In experiments on CaCO3 (R-3c), the formation enthalpy is -1207 kJ/mol (trigonal). Within MACE-MPA-0 (machine-learned potential), calcite CaCO3 [R-3c] is found to have a heat of formation of -2.46 eV/atom. Within PET-OMat-S (machine-learned potential), rhombohedral C2SiTi [R3m] is found to have a min. optical phonon freq. at Γ (imag. as negative) of 152.7 cm⁻¹. rhombohedral In2N7Sc5 [R-3m] was studied in PET-OMat-S (machine-learned potential), where its average volume per atom equals 12.0 Å³/atom. In experiments on Ni (Fm-3m), the C12 is 147 GPa (single crystal, bulk value, ultrasonic), the C44 is 120.1 GPa (single crystal, 303 K, rectangular parallelepiped resonance), the ordered moment is 0.6 μB (fcc, for Ni, 0 K, neutron diffraction), the Poisson's ratio is 0.31 (fcc), the longitudinal speed of sound is 6040 m/s (298 K) and the transverse speed of sound is 3080 m/s (fcc). Within r²SCAN+rVV10, nickel (Ni) is found to have an elastic stiffness coefficient c12 of 179.4 GPa, an elastic stiffness coefficient c44 of 149.1 GPa, a highest spin moment of any atom of 0.737 μ_B, a νH of 0.291, an aggregate compressional wave velocity VP of 6.306 km s⁻¹ and a polycrystalline transverse sound velocity of 3.424 km s⁻¹. Within MS2, sinoite (disilicon dinitride oxide) (uniaxial ε_[001] = +2%, ε⊥ = 0) is found to have a harmonic mean of the directional hole effective masses of 2.233 m_0. Within Tersoff (force field), trigonal Ge3Si [P3m1] (under biaxial strain of +1.5% in the (0001) plane) is found to have a min. optical phonon freq. at Γ (imag. as negative) of 72.17 cm⁻¹. Within revPBE, α-ferrous sulphate (opposite spins on successive (110) layers) is found to have a magnetic moment of 0.00 Bohr magnetons per atom. Pb2HfSnS6 [Pmm2] was studied in PET-OMat-S (machine-learned potential) (remark: without LO-TO splitting), where its maximum zone-center phonon frequency (no LO-TO splitting) equals 390 cm⁻¹. orthorhombic N2OTi2 [Cmc21] was studied in DFT-PBE, where its average volume per atom equals 16.7 Å³/atom. hexagonal AsMnRu [P-62m] (+3% (0001) biaxial strain, out-of-plane dimension fixed) was studied in SevenNet-l3i5 (machine-learned potential), where its strain energy per atom equals 25.44 meV per atom and its average in-plane normal stress (+ tensile, − compressive) equals 8.779 GPa. trigonal CO8Si3 [P3] was studied in revPBE, where its harmonic mean of the directional hole effective masses equals 1.743 m_0. orthorhombic cadmium germanium diarsenide (CdGeAs2) [Amm2] (under biaxial strain of +2% in the (001) plane) was studied in SevenNet-0 (machine-learned potential), where its strain energy per atom equals 1.668 meV per atom and its average in-plane normal stress (+ tensile, − compressive) equals 0.498 GPa. Within DFT-r2SCAN, hexagonal Ca2H3NO6 [P-62m] (remark: doubtful: the cell is unstable against strain in DFT) is found to have an incompressibility of 72 GPa. Within PBE0@PBE, LaLuO2S [P3m1] (+0.75% biaxial strain in the (0001) plane) is found to have a calculated minimum direct band gap of 4.987 eV. Within GW (G0W0@PBEsol), monoclinic AlN6Sc3Y2 [C2/m] is found to have a calculated minimum direct band gap of 1.843 eV. Within r²SCAN+D3(BJ)-ATM, trigonal GeSSe [P3m1] is found to have a heat of formation of -0.24 eV/atom. In the lab, unstrained AlSb (zincblende, F-43m) shows a density of 4.279 g/cm³. Within DFT-PBEsol, aluminium antimonide (AlSb) (under uniaxial strain of -3% in the [001] direction) is found to have a calculated density of 4.278 g/cm^3, a mean NN distance of 2.658 Å, a shortest bond length from Sb to its first coordination sphere of 2.658 Å, a first-shell Sb bond distance (max.) of 2.658 Å and a mean strain normal to the load axis of 1.040 %. Within MACE-MPA-0 (machine-learned potential), tetragonal Ba2GaO6Sb [P4/mmm] is found to have an incompressibility of 122 GPa. Within DFT-r2SCAN, orthorhombic Pb2SeTe3Zn2 [Pmmm] is found to have a mean density of states in a window of roughly ±0.2 eV centred on EF of 0.246 states/eV per atom. Within GFN1-xTB (tight binding), CuAu-ordered GaInP2 is found to have an elastic stiffness coefficient c44 of 42.19 GPa, a νH of 0.305, a Vickers hardness (empirical model) of 4.880 GPa, an aggregate compressional wave velocity VP of 5.207 km s⁻¹, a polycrystalline transverse sound velocity of 2.757 km s⁻¹ and a ΘD (elastic) of 317.8 K. hexagonal BMnN2 [P-6m2] was studied in PET-OMat-S (machine-learned potential) (remark: doubtful: it includes the strain energy of another functional's geometry), where its heat of formation equals 0.00 eV/atom. As measured, unstrained WMoS4 (alloy, P63/mmc) has a band gap of 1.4 eV (photoluminescence at ambient conditions). Within DFT (LDA), WMoS4 [P-6m2] (+3% biaxial strain in the (0001) plane) is found to have a calculated bandgap energy of 0.39 eV. Within DFT (LDA), Mn2Zn2N [Cmmm] (remark: not the ground state; doubtful: it includes the strain energy of another functional's geometry) is found to have a heat of formation of -0.12 eV/atom. Within DFT (LDA), orthorhombic AsIn4P3 [Pmm2] is found to have an electron band mass of 0.03 m_0. orthorhombic Ca2CdSb [Amm2] was studied in PET-OMAD-S (machine-learned potential), where its incompressibility equals 38 GPa. orthorhombic Fe2Ni5Pt [Pmm2] was studied in DFT-PBEsol, where its lattice parameter a equals 3.570 Å, its unit-cell parameter b equals 3.570 Å, its unit-cell edge length c equals 14.16 Å, its calculated density equals 11.04 g/cm^3, its mean NN distance equals 2.475 Å and its shortest bond length from Ni to its first coordination sphere equals 2.453 Å. Within PBE+U, Li6MnO4 [P42/nmc] is found to have an average volume per atom of 9.5 Å³/atom. Within PET-MAD-S 1.6 (machine-learned potential), orthorhombic IrSi2Ti [Pmn21] is found to have a heat of formation of -0.62 eV/atom. tetragonal rubidium tetrachloroplatinate(II) (Rb2PtCl4) [P4/mmm] (under uniaxial strain of +1% in the [110] direction) was studied in mBJ, where its calculated bandgap energy equals 2.64 eV. Lu2GdNi6Al9 [P6/mmm] was studied in PBE+U, where its average volume per atom equals 15.7 Å³/atom. In experiments on H2MnO2 (P-3m1), the ordered moment is 4.95 μB (powder, for Mn, low-temperature magnetic structure determination). monoclinic H2MnO2 [C2/m] was studied in rVV10, where its highest spin moment of any atom equals 4.168 μ_B. CuAu-ordered AlGaN2 [P-4m2] was studied in PET-MAD-S 1.6+D3(BJ) (machine-learned potential) (remark: without LO-TO splitting), where its maximum zone-center phonon frequency (no LO-TO splitting) equals 704 cm⁻¹.